DFT results

Task: estimate the HSE06 result for Se at the Sb position (SeSb) in Ba2HgSbBi (Cmc21, no. 36) (1 in 6).
Answer: theoretical width of the largest electronic gap close to EF 0.247 eV and theoretical E_LUMO − E_HOMO 0.000 eV

Q: What does HSE06 give for Al at the Si position (AlSi) in Cs2CoSiO4 (Cmc21, no. 36) (1 in 4) (remark: doubtful)?
A: The theoretical width of the largest electronic gap close to EF is 1.545 eV and the theoretical E_LUMO − E_HOMO is 0.764 eV.

Task: estimate the DD-r2SCANH result for neutral antisite Sb on the As sublattice (SbAs) in Al6PAsSb4 (P1, no. 1) (48-atom cell).
Answer: theoretical width of the largest electronic gap close to EF 1.647 eV and theoretical E_LUMO − E_HOMO 1.647 eV

Task: estimate the PBEsol0+SOC result for CuTaO3 (C2/m, no. 12).
Answer: theoretical width of the largest electronic gap close to EF 3.638 eV and theoretical E_LUMO − E_HOMO 3.638 eV
In the lab, CuTaO3 (R-3c) shows a band gap of 2.23 eV (powder, diffuse reflectance).

Task: estimate the HSE06 result for P at the Ge position (PGe) (next to 3 Si and 1 Sn) in SnGe2Si5 (Pm, no. 6) (1 in 8).
Answer: theoretical width of the largest electronic gap close to EF 0.626 eV and theoretical E_LUMO − E_HOMO 0.000 eV

Q: What does r2SCAN+rVV10 give for Sn at the Pb position (SnPb) in YCuPbS3 (Pnma, no. 62) (1 in 8)?
A: The theoretical width of the largest electronic gap close to EF is 1.824 eV and the theoretical E_LUMO − E_HOMO is 1.824 eV.

Q: What does HSE06+D3(BJ) give for C at the N position (CN) (site 2 of 6) in InAl5N6 (P3m1, no. 156) (16.7% C) (remark: doubtful)?
A: The theoretical width of the largest electronic gap close to EF is 1.421 eV, the net magnetic moment of the simulation cell (spin only) is 0.057 μ_B and the largest atomic spin magnetic moment is 0.029 μ_B.

Q: What does r2SCAN give for In at the Sb position (InSb) in chalcostibite CuSbS2 (Pnma, no. 62) (1 in 8)?
A: The theoretical width of the largest electronic gap close to EF is 0.575 eV and the theoretical E_LUMO − E_HOMO is 0.575 eV.
Experimentally, CuSbS2 (Pnma) has an optical gap of 1.4 eV (taken as an indirect edge, at an unstated temperature, by diffuse reflectance, on a powder).

Q: What does DD-RSH-CAM give for a neutral H interstitial in RbCdInCl6 (P312) (27-atom cell)?
A: The theoretical width of the largest electronic gap close to EF is 3.328 eV, the theoretical E_LUMO − E_HOMO is 2.981 eV, the net magnetic moment of the simulation cell (spin only) is 1 μ_B and the largest atomic spin magnetic moment is 0.471 μ_B.

Task: estimate the PBEsol result for Al substituting for C in Rb2CN2 (C2/m) (1 in 7).
Answer: theoretical width of the largest electronic gap close to EF 2.004 eV and theoretical E_LUMO − E_HOMO 0.094 eV

Task: estimate the DD-RSH-CAM result for a neutral Br vacancy (site 3 of 3) in Cs5Nb2S4Br9 (Immm) (40-atom cell) (remark: doubtful).
Answer: theoretical width of the largest electronic gap close to EF 3.480 eV

Task: estimate the r2SCAN result for a neutral Se vacancy defect (VSe) (site 3 of 8) in SnGeSe2 (Cm, no. 8) (48-atom cell) (remark: doubtful: the cells may differ in a second way, such as a distortion that only some of them made, so their differences needn't come from the stated change).
Answer: theoretical width of the largest electronic gap close to EF 0.246 eV

Q: What does HSE06+D3(BJ) give for In at the Zr position (InZr) in Zr3TiSe8 (R-3m, no. 166) (1 in 6)?
A: The theoretical width of the largest electronic gap close to EF is 0.257 eV and the theoretical E_LUMO − E_HOMO is 0.000 eV.

Task: estimate the HSE06 result for S at the Br position (SBr) in CsGeBiBr6 (P312, no. 149) (1 in 18).
Answer: theoretical width of the largest electronic gap close to EF 1.983 eV, theoretical E_LUMO − E_HOMO 1.096 eV, net magnetic moment of the simulation cell (spin only) 1 μ_B and largest atomic spin magnetic moment 0.274 μ_B

Task: estimate the r2SCAN+D3(BJ) result for In2SeS (P2/m, no. 10).
Answer: theoretical width of the largest electronic gap close to EF 1.273 eV and theoretical E_LUMO − E_HOMO 1.273 eV

Task: estimate the HSE06 result for Cl at the S position (ClS) (site 2 of 2) in Cd2SSe (Pmm2, no. 25) (1 in 6).
Answer: theoretical width of the largest electronic gap close to EF 1.240 eV and theoretical E_LUMO − E_HOMO 0.000 eV